DFT results

| formula | space group | case | method | average volume per atom [Å^3/atom] | observed |
|---|---|---|---|---|---|
| Sn3SSe5 | P3m1 | - | SevenNet-0+D3(BJ) (machine-learned potential) | 24.3 | - |
| ordered In0.6Al0.4P | I-4m2 | - | LAK | 24.2 | - |
| TiWCN | R3m | - | r²SCAN | 10.0 | - |
| rutile (titanium dioxide) | - | +1.5% uniaxial strain along [110] | PBEsol | 10.5 | unstrained TiO2 (P42/mnm): volume 10.38 Å³/atom (diffraction) |
| 2H-barium manganite | P6_3/mmc | +0.75% biaxial strain in the (0001) plane | PBEsol | 13.7 | unstrained BaMnO3 (P63/mmc): volume 13.54 Å³/atom (diffraction) |
| InGaAsSb | R3m | - | MACE-MPA-0 (machine-learned potential) | 30.2 | - |
| Cu6Zn | R-3m | -1.5% biaxial strain in the (0001) plane | PET-OMat-S (machine-learned potential) | 11.9 | - |
| O2PbSn | Pma2 | - | rev-vdW-DF2 | 18.8 | - |
| MgS6Zn5 | P3m1 | - | PET-OMat-S (machine-learned potential) | 20.7 | - |
| AuNaSe | P4/nmm | - | MACE-MPA-0 (machine-learned potential) | 22.7 | - |
| Br2CdHNa | Pmmm | at 5 GPa | vdW-DF | 21.1 | - |
| CGeSi2 | Cm | - | PBEsol | 15.0 | - |
| GaPb3 | Fm-3m | - | PET-OMat-S (machine-learned potential) | 29.6 | - |
| HfSn2GeO8 | Pmmm | +1.6% biaxial strain in the (100) plane | MACE-MPA-0 (machine-learned potential) | 12.2 | - |
| Ba2O6SnZr | P4/mmm | at 6 GPa | rigid-ion Morse (force field) | 13.9 | - |
| NbMoCu6 | P-6m2 | at 4 GPa | PBEsol | 12.5 | - |